DFT results

| compound | symmetry | system | measured | theory | remark | E_vac − E_VBM [eV] |
|---|---|---|---|---|---|---|
| (11-20)-oriented w-BN surface | P63mc | 5.1 Å thin film | - | DFT-PBEsol | - | 6.6 |
| (11-20)-oriented ordered Cs0.5Rb0.5H surface | R-3m | 11.0 Å thin film | - | PBE+D3(BJ) | - | 2.7 |
| corundum-type In2O3 | R-3c | (0001) surface, 4.9 Å film | In2O3 (Ia-3): ionisation energy 8.15 eV | PBE+D3(BJ) | - | 5.5 |
| (11-20)-oriented Ca2NF surface | R-3m | 7.1 Å thin film | - | PBEsol+D3(BJ) | - | 2.9 |
| HfZrO4 | P21/m | (010) surface, 7.2 Å film | - | HSE06@PBE | - | 7.2 |
| (010)-oriented SnSiGe surface | Cm | 6.3 Å film with H-terminated surfaces | - | PBE0 | - | 5.5 |
| SrCaSbI | P4/mmm | (110) surface, 13.2 Å film | - | r2SCAN+D3(BJ) | - | 3.7 |
| (10-10)-oriented 2H-AlP surface | - | 6.7 Å thin film | - | HSE06@PBE | - | 6.2 |
| ordered In0.5Ga0.5Se | R3m | sheet, 2 ML | - | PBE+D3(BJ) | doubtful | 5.4 |
| ordered Sn0.5Ge0.5S2 | - | sheet | - | HSE03 | - | 6.9 |
| B4N3P | R-3m | sheet, layer count 1 | - | DFT-r2SCAN | doubtful | 6.0 |
| SnBiSbTe4 | R3m | sheet, 2 layers | - | rVV10 | doubtful | 5.0 |
| BSb | - | point defect Si(B) in a sheet, site fraction 1/16 | - | RPBE | doubtful | 4.5 |
| (001)-oriented α-ReCsO4 surface | I41/amd | 11.0 Å thin film | - | HSE06@PBE | - | 8.6 |
| θ-Al2O3 | C2/m | (100) surface, 17.0 Å film | - | HSE06@PBE | - | 8.1 |
| α-GeSe | Pnma | sheet, layer count 1 | GeSe (orthorhombic (GeS-type, Pnma)): ionisation energy 5.47 eV (photoemission) | DFT-HSE06 | - | 4.8 |
| Ca2F3Cl | R3m | (11-20) surface, 7.8 Å film | - | DFT-PBE | - | 6.6 |
| (010)-oriented CaC2-II surface | - | 4.1 Å thin film | - | PBE0@PBE | - | 7.2 |
| (11-20)-oriented InZnScO4 surface | R3m | 3.4 Å thin film | - | DFT-PBE | - | 6.0 |
| (101)-oriented InNaTe2 surface | I4/mcm | 10.8 Å thin film | - | DFT-PBEsol | - | 4.9 |
| (11-20)-oriented InTlP2 surface | R3m | 10.7 Å thin film | - | PBE+D3(BJ) | - | 5.2 |
| (100)-oriented ordered Ge0.5Si0.5O2 surface | Cmmm | 6.1 Å thin film | - | rSCAN | - | 8.7 |
| (100)-oriented SnHfSr2O6 surface | I4/m | 8.7 Å thin film | - | DFT-r2SCAN | - | 6.2 |
| AgCuBr2 | P3m1 | (11-20) surface, 4.2 Å film | - | DFT-PBE | - | 5.1 |